DFT results

Calculations on GaP [I4mm, #107] (external pressure of 1.5 GPa) with optB88-vdW yield a lowest zone-centre optic mode frequency (negative when imaginary) of 193.2 cm^-1.

With PET-MAD-S 1.6 (machine-learned potential), we obtain for HfRuC [P-62m, #189] a lowest zone-centre optic mode frequency (negative when imaginary) of 120.0 cm^-1.

Calculations on SiC7 [P-43m, #215] with GW (G₀W₀@PBE) yield a theoretical bandgap of 3.80 eV.

Calculations on CdHgMn2S4 [P3m1, #156] with HSE06 (remark: not the ground state) yield a largest atomic spin magnetic moment of 4.331 μB.

With LDA, we obtain for Ni2PtCuAl2 [P-4m2, #115] (external pressure of 20 GPa) a DOS within ~0.2 eV of EF of 0.557 states/eV per atom.

With r2SCAN+rVV10, we obtain for Mo4S3Te5 [Cm, #8] (uniaxial [100] strain of -2.25%, laterally clamped) a mean NN distance of 2.588 Å, a shortest center-to-vertex distance in the Mo coordination polyhedron of 2.421 Å and a maximum distance from Mo to its first-shell neighbors of 2.733 Å.

Calculations on InNaO [P4/mmm, #123] ((001) biaxial strain, ε = +1.5%) with PBEsol yield a DOS within ~0.2 eV of EF of 0.222 states/eV per atom, a mean carrier speed at the Fermi energy of 5.350 10⁵ m/s, an E(ε) − E(0) of 1.990 meV atom⁻¹ and a mean in-plane stress σ∥ (positive = tensile) of 1.302 GPa.

With LDA, we obtain for ZnSnO2 [P4mm, #99] (external pressure of 4 GPa) a volume per atom of 14.2 A^3/atom.

With CHGNet 0.3.0 (machine-learned potential), we obtain for YBiV2O8 [I-4m2] (-1.5% biaxial strain in the (110) plane) a volume per atom of 14.2 A^3/atom.

Calculations on MnTa2Fe [P4/mmm] with r2SCAN+rVV10 yield a net magnetic moment μ of 0.21 μ_B/atom.

With PBE, we obtain for a nanosheet of NbSe2 (same cell size and shape as MoSe2) a DOS within ~0.2 eV of EF of 1.030 states/eV per atom.

Calculations on RbAu5 [P6/mmm, #191] ([1-100]–[11-20] shear strain: +3.6%) with r2SCAN yield a DOS within ~0.2 eV of EF of 0.206 states/eV per atom, an E(ε) − E(0) of 2.185 meV atom⁻¹ and a stress in shear of 0.879 GPa.

With revTPSS, we obtain for HfZrW2Re2 [Imm2, #44] a DOS within ~0.2 eV of EF of 0.626 states/eV per atom.

Calculations on RuCoNi2Si8 [Cmmm, #65] (external pressure of 12 GPa) with PBE yield a maximum distance from Si to its first-shell neighbors of 2.886 Å and a ΔV/V0 of -6.385 %.

With r2SCAN, we obtain for Cd3TeS2 [Cmc2_1, #36] a theoretical minimum direct energy gap of 1.437 eV.

Experimentally, AgAlTe2 (I-42d) has a volume of 29.31 Å³/atom (diffraction). Calculations on AgAlTe2 [R3m, #160] with rev-vdW-DF2 yield a volume per atom of 25.2 A^3/atom.

With r2SCAN, we obtain for NbRuO4 [Cmmm] a volume per atom of 11.2 A^3/atom.

With PBE, we obtain for HfTi3Si8 [Amm2] (-3% biaxial strain in the (100) plane) a volume per atom of 14.3 A^3/atom.

With rev-vdW-DF2, we obtain for PbZnSSe [P3m1, #156] (+3% uniaxial deformation along [0001]) an a-axis length of 3.925 Å, a c lattice constant of 7.540 Å, a mass density of 6.333 g/cm^3, a mean NN distance of 2.591 Å, a shortest center-to-vertex distance in the Se coordination polyhedron of 2.831 Å and a maximum distance from Se to its first-shell neighbors of 3.267 Å.

Calculations on Ge2SbAsTe5 [P3m1, #156] with LDA (remark: doubtful: the k-points may have missed a band edge, or a crossing of bands) yield a theoretical bandgap of 0.23 eV.

With r2SCAN, we obtain for Ag4WO4 [I4/mmm] a conduction-band effective mass of 0.32 m_e.

With PET-OMat-S (machine-learned potential), we obtain for MoC [P3m1] (-1.5% biaxial strain in the (0001) plane) a volume per atom of 11.8 A^3/atom.

With PET-MAD-S 1.6 (machine-learned potential), we obtain for Ti4AlC2Bi [P-6m2, #187] (remark: without LO-TO splitting) a highest phonon wavenumber at q = 0 (without LO–TO splitting) of 595 cm^-1.

Calculations on LaYO3 [P3m1, #156] (external pressure of 7.5 GPa) with PBE0@PBE yield a theoretical bandgap of 6.64 eV.